Calculated properties

KLaNb2O6 (space group I-42m) | r2SCAN meta-GGA | V/N 13 Å³ per atom
monoclinic MnGeO3 | DFT (PBEsol) (remark: not the ground state) | V/N 12 Å³ per atom; vs expt.: MnGeO3 (Pbca): volume 12.07 Å³/atom (diffraction)